compound  symmetry  experiment  method  remark  formation energy per atom [eV atom⁻¹]
tetragonal AlMgNi2  P4/mmm  -  SevenNet-l3i5 (machine-learned potential)  -  -0.48
monoclinic AlAs2In3N2  Cm  -  SevenNet-l3i5 (machine-learned potential)  -  -0.13
tetragonal Ge2NbO8Zr  P-42m  -  HSE06  doubtful: it includes the strain energy of another functional's geometry  -2.21
Si2H8NO2P  P21/c  -  rVV10  -  -0.51
ScPt2Co  P4/mmm  -  vdW-DF2  -  -0.80
chalcopyrite InLiSe2  -  -  HSE06  -  -1.02
tetragonal AlGaIn2N4  I4/mmm  -  MACE-MPA-0 (machine-learned potential)  -  -0.04
Ta2NbVO10  Cm  -  PBEsol  -  -2.69
orthorhombic AlB4CrMn2  Pmmm  -  OFR2  doubtful: it includes the strain energy of another functional's geometry  -0.41
triclinic AsCdPSn  P1  -  PBEsol  -  -0.06
C5H4N2O3Se2  P-1  -  rVV10  -  -0.37
tetragonal Fe4NiPt5  P4/mmm  -  optPBE-vdW  doubtful: it includes the strain energy of another functional's geometry  -0.19
triclinic Bi4CaCs4Mg2Sr  P1  -  r2SCAN  -  -0.76
tetragonal Ir3Pt4W  I4/mmm  -  rev-vdW-DF2  doubtful: it includes the strain energy of another functional's geometry  -0.05
trigonal HfNi  P31m  HfNi (Cmcm): formation enthalpy -96.6 kJ/mol (298 K, direct synthesis calorimetry)  mBEEF  -  -0.45
rhombohedral Li2O6SSi  R3  -  mBEEF  -  -2.05
tetragonal AlInNi2  P4/mmm  -  LDA  -  -0.43
ScBi2FeO6  R-3  -  PBEsol  -  -1.80
orthorhombic OPbSe2Sr  Pnma  -  PBEsol  -  -1.19
Hg2Cd2S3Se  Pmm2  -  SCAN  -  -0.46
hexagonal NbO2  P63/mmc  NbO2 (I41/a): formation enthalpy -795.91 kJ/mol (298 K)  r2SCAN+D3(BJ)  -  -2.47
monoclinic IrS4Sn  P2/m  -  rVV10  -  -0.49
rhombohedral B3In2N3P2  R3m  -  MS0  doubtful: it includes the strain energy of another functional's geometry  0.14
rhombohedral Al4Rh3  R-3m  -  vdW-DF-C09  doubtful: it includes the strain energy of another functional's geometry  -0.87